- BaYFe2O5 (P4/mmm): OFR2 (remark: not the ground state) D(E) averaged from about 0.2 eV below to about 0.2 eV above EF 0.429 states/eV per atom, spin polarization P close to the Fermi level -70.40 %, max. atomic spin moment ms 3.496 μB
- NbWCo6 (P-3m1): r2SCAN meta-GGA D(E) averaged from about 0.4 eV below to about 0.4 eV above EF 0.822 states/eV per atom
- CsCl-type RhFe: TM atomic volume 13.2 Å3/atom [experiment: volume 13.41 Å³/atom (diffraction)]
- FePt3 (R-3m), cell parameters taken from MoPt3: PBEsol+DMFT largest long-lived d-shell local moment in the paramagnetic state 2.846 μB, maximum instantaneous local moment of a d shell 3.005 μB
- TiNi3 (Fm-3m): EAM (force field) atomic volume 12.7 Å3/atom [experiment: TiNi3 (P63/mmc): volume 11.67 Å³/atom (diffraction)]
- Cu2CdSiSe2Te2 (Fmm2): r2SCAN meta-GGA calculated electronic band gap 0.57 eV
- NiVO4 (C2/m), +3% uniaxial strain along [010]: HSE06 hybrid DFT net magnetization 0.17 μB/atom
- copper iron sulfide (I-4), uniaxially strained by +4.5% along [001]: HSE06 hybrid DFT max. atomic spin moment ms 3.620 μB [experiment: unstrained CuFeS2 (chalcopyrite, tetragonal, I-42d): ordered moment 3.85 μB (for Fe, powder neutron diffraction)]
- ordered PbZn0.5Hg0.5Te2 (P2/m), at a pressure of 6 GPa: r2SCAN meta-GGA atomic volume 27.3 Å3/atom
- K2BaIrO4 (I-4m2), (001) plane strained biaxially by -1%: HSE06 hybrid DFT calculated electronic band gap 2.30 eV
- ZnNi3S4 (P-43m): DFT (PBEsol) unit cell dimension a 5.010 Å, ρ_calc 4.883 g cm⁻³, average nearest-neighbor distance 2.236 Å
- FeIn4 (Im-3m): MS-B86bl atomic volume 23.3 Å3/atom